Simulation summary

compound & symmetry & case & theory & calculated VBM–CBM gap [eV] & lab value \\
\hline
La$_4$Se$_3$S$_3$ & Pm, monoclinic & (1+1) SL & TPSSh & 1.33 & - \\
rock-salt PbSe & Fm-3m & - & GW (G0W0@PBEsol) & 0.75 & band gap 0.28 eV (cubic) \\
HfZrInN & P2/m & 1 + 1 superlattice & r2SCAN meta-GGA & 0.00 & - \\
Ti2PSe2 & - & sheet, two layers, parallel, Se over P & HSE06+D3(BJ) & 0.00 & - \\
Al$_2$Ru$_3$Ti & Cmmm, orthorhombic & - & r2SCAN meta-GGA & 0.00 & - \\
SnMgSi$_2$O$_6$ & - & isolated sheet, parallel-stacked bilayer, Sn on top of Mg & HSE12 & 2.59 & - \\
SrMgO4 & C2 & - & HSE06 hybrid DFT & 4.98 & - \\
Nb$_2$LaSi$_2$C & P4/mmm, tetragonal & - & DFT (PBEsol) & 0.00 & - \\
CdZnK$_2$F$_6$ & P4/mmm, tetragonal & (2+2) SL & HSE06@PBE & 4.91 & - \\
hexagonal gallium phosphide & - & - & B3LYP & 2.62 & GaP (P63mc): band gap 2.19 eV (nanostructure, film, 10 K, photoluminescence excitation) \\
AlB2-type lutetium diboride & - & - & HSE06 hybrid DFT & 0.00 & - \\
Rh$_3$PuB$_2$ & P6/mmm, hexagonal & - & HSE06 hybrid DFT & 0.00 & - \\